Calculated properties

monoclinic Ga2SSb2Se5 (Cm, monoclinic), ε_[001] = +0.75%, uniaxial; HSE06+D3; theoretical smallest direct gap: 1.151 eV; energy relative to the unstrained cell: 0.202 meV/atom; uniaxial stress, positive in tension: 0.434 GPa
Na2LiPSe4 (I-4); DD-r2SCANH; theoretical smallest direct gap: 3.074 eV; median energy of the optical transitions: 7.560 eV
monoclinic C6H3Cl3 (C2/c, monoclinic), (001) plane strained biaxially by -1.6%; GW (G₀W₀@r2SCAN); theoretical smallest direct gap: 6.360 eV
CsRbK2Pt2Te4 (C2), -0.5% biaxial strain in the (010) plane; DD-r2SCANH+SOC; theoretical smallest direct gap: 2.386 eV
trigonal Hg3Se4Te2Zn3 (P3m1, trigonal), ε_[0001] = -3%, uniaxial; HSE06; theoretical smallest direct gap: 0.628 eV
cyclohexasulfur (sulfur); rev-vdW-DF2; theoretical smallest direct gap: 1.879 eV
ZnTiCl6 (R-3); HSE06; theoretical smallest direct gap: 3.167 eV
orthorhombic dicalcium aluminate (Ima2, orthorhombic), at a pressure of 8 GPa; HSE06; theoretical smallest direct gap: 5.532 eV
rhombohedral CaIn2O6Sn (R-3, rhombohedral); HSE06; theoretical smallest direct gap: 3.894 eV
monoclinic KOTl (C2/m, monoclinic), ε_[100] = +1.6%, uniaxial; HSE12s; theoretical smallest direct gap: 2.567 eV
C6HI2N3O6 (C2); HISS+SOC; theoretical smallest direct gap: 2.942 eV
rhombohedral CdH6Si (R-3, rhombohedral); MS2; theoretical smallest direct gap: 0.190 eV
triclinic C4H10Se (P1, triclinic), (010) plane strained biaxially by +1%; HSE06+D3; theoretical smallest direct gap: 4.830 eV; hole mass (harmonic mean over directions): 3.928 m_e; energy relative to the unstrained cell: 0.053 meV/atom; mean in-plane stress, positive in tension: 0.003 GPa
C4H5NO4S (P-1); rVV10; theoretical smallest direct gap: 3.512 eV
orthorhombic hafnium triselenide (Cmcm, orthorhombic), (010) in-plane biaxial strain of +1%, no out-of-plane cell relaxation; HSE06+D3; theoretical smallest direct gap: 1.284 eV; energy relative to the unstrained cell: 1.909 meV/atom; mean in-plane stress, positive in tension: 1.320 GPa
tetragonal AgNa2Se4V (I-42m, tetragonal), lattice fixed to that of KNa2VSe4; HSE06; theoretical smallest direct gap: 1.263 eV; hole mass (harmonic mean over directions): 0.889 m_e
rhombohedral Al4As4SZn (R3m, rhombohedral), (0001) in-plane biaxial strain of -3.6%, no out-of-plane cell relaxation; GW (G₀W₀@r2SCAN); theoretical smallest direct gap: 2.583 eV
trigonal AlInSb2 (P3m1, trigonal); evGW0@r2SCAN; theoretical smallest direct gap: 1.286 eV
C2H6N10O2 (P-1); DD-r2SCANH; theoretical smallest direct gap: 6.493 eV
monoclinic H2HfSe2 (C2/m, monoclinic); HSE06+D3(BJ); theoretical smallest direct gap: 2.310 eV
C10H10O4Te2 (P-1); HSE06+D3; theoretical smallest direct gap: 3.701 eV; hole mass (harmonic mean over directions): 1.249 m_e
orthorhombic C4H10N2O4 (P212121, orthorhombic), at a pressure of 8 GPa; HSE06+D3(BJ); theoretical smallest direct gap: 6.753 eV [experimental value: C4H10N2O4 (P212121) at ambient pressure: optical gap = 5.1 eV (single crystal, UV-vis absorbance and diffuse reflectance edge)]
monoclinic HgMg2S4Zn (Cm, monoclinic), (010) in-plane biaxial strain of +3%, no out-of-plane cell relaxation; DD-RSH-CAM; theoretical smallest direct gap: 2.644 eV; median energy of the optical transitions: 7.644 eV
Sc2O2Se (P-3m1), on the lattice of Tm2O2Se; r2SCAN; theoretical smallest direct gap: 1.962 eV